Calculated properties

DFT-PBE predicts that YSc6InN8 (Pmm2) has a length of lattice vector a of 3.249 Å, a b of 4.608 Å, a lattice parameter c of 12.98 Å, a crystallographic density D$_{x}$ of 5.004 g/cc and a mean NN distance of 2.256 Å.
GW (G0W0 from PBE) predicts that SiSSe (#156) (applied [1-100]–[0001] shear of +0.75%) has a computed E$_{g}$ (direct) of 2.287 eV.
DFT (LDA) gives GeSiO$_{4}$ (#65) (applied [001]–[010] shear of +4.5%) an E$_{strained}$ − E$_{unstrained}$ of 8.942 meV/atom and a shear stress of 7.587 GPa.
PBE+D4 predicts that Cd3HgTe4 (Pm) has an atomic volume of 35.3 Å^3/atom.
DFT (r2SCAN) predicts that SiC (#8) has a computed E$_{gap}$ of 0.99 eV. As measured, SiC (phase not stated) has a band gap of 2.86 eV (298 K, one of two polymorphs).
WC gives MoHfCN (#156) (+1.5% biaxial strain parallel to (0001)) a N(E) within ~0.2 eV of E$_{F}$ of 0.417 states/eV per atom, a Fermi-surface average of v$_{F}$ of 3.859 10⁵ m/s, an E$_{strained}$ − E$_{unstrained}$ of 9.813 meV/atom and an average in-plane stress (tensile positive) of 8.766 GPa.
DFT (r2SCAN) gives MoB2 (P6/mmm) (on the lattice of VB2) a K$_{0}$ of 500 GPa. Measurements on MoB2 (P6/mmm) find a bulk modulus of 317 GPa (powder, synchrotron XRD in a diamond anvil cell to 32.1 GPa).
PBE+D3(BJ) gives ZrHf$_{3}$Se$_{8}$ (#10) (+1.5% biaxial strain parallel to (100)) an atomic volume of 24.8 Å^3/atom.
GLLB-SC predicts that Pb$_{5}$Ge$_{3}$O$_{8}$ (#8) (external pressure of 1 GPa) has an electron effective mass m* of 0.45 m0.
DFT-PBEsol predicts that Co$_{2}$YKO$_{6}$ (#123) has a crystallographic density D$_{x}$ of 5.457 g/cc, a mean NN distance of 1.998 Å, a length of lattice vector a of 5.400 Å, a lattice parameter c of 3.568 Å and a mean Y-site bond distance (CN = 12) of 2.536 Å.
rSCAN predicts that cubic PbCsBr$_{3}$ (ε_[110] = +2.4%, uniaxial) has a computed E$_{gap}$ of 2.09 eV.
r2SCAN+rVV10 gives TaNbP2 (P-6m2) (at 4 GPa) an atomic volume of 15.5 Å^3/atom.
DFT-PBE gives ScB$_{3}$N$_{4}$ (#44) (remark: doubtful: it includes the strain energy of another functional's geometry) an E$_{f}$ of -0.65 eV atom⁻¹.
HSE06@PBE gives TaBiBa$_{2}$S$_{6}$ (#225) a computed E$_{gap}$ of 2.08 eV.
DFT-PBE gives AgInO (#67) an E$_{f}$ of -0.30 eV atom⁻¹.
PW91 predicts that RhLaSi$_{3}$ (#107) has an atomic volume of 18.2 Å^3/atom.
revPBE+D3(BJ) predicts that RbLi6BiO6 (R-3m) (remark: doubtful: it includes the strain energy of another functional's geometry) has an E$_{f}$ of -1.76 eV atom⁻¹.
PBE+D3 gives HgTe (#194) an E$_{f}$ of 0.04 eV atom⁻¹. Measurements on HgTe (F-43m) find a formation enthalpy of -7.6 kcal/mol (298 K).
MACE-MPA-0 (machine-learned potential) predicts that NaP$_{2}$BiSe$_{6}$ (#4) (-0.5% biaxial strain parallel to (001)) has an atomic volume of 27.1 Å^3/atom.
DFT-PBEsol gives hcp Sc (P63/mmc) (at 6 GPa) a lowest q = 0 optical phonon frequency ν$_{opt}$ (minus sign if imaginary) of 143.9 cm-1.
WC gives Al$_{3}$GaN$_{4}$ (#215) a hole conductivity effective mass (directional harmonic mean) of 0.950 m0.
SevenNet-0 (machine-learned potential) predicts that Pb2TiSnO6 (Pmm2) (+2.4% biaxial strain in the (001) plane) has an E$_{strained}$ − E$_{unstrained}$ of 9.325 meV/atom and an average in-plane stress (tensile positive) of 4.686 GPa.
PET-OMAD-S+D3(BJ) (machine-learned potential) gives ZnHg$_{2}$Te$_{3}$ (#44) (+0.75% biaxial strain parallel to (010)) (remark: without LO-TO splitting) a maximum zone-center phonon frequency (no LO-TO splitting) of 188 cm-1.
MACE-MPA-0+D3(BJ) (machine-learned potential) predicts that Al$_{3}$Ga$_{3}$NP$_{5}$ (#8) has an arithmetic mean of the Voigt and Reuss shear moduli of 39.17 GPa and a Hill Young's modulus E$_{H}$ of 102.5 GPa.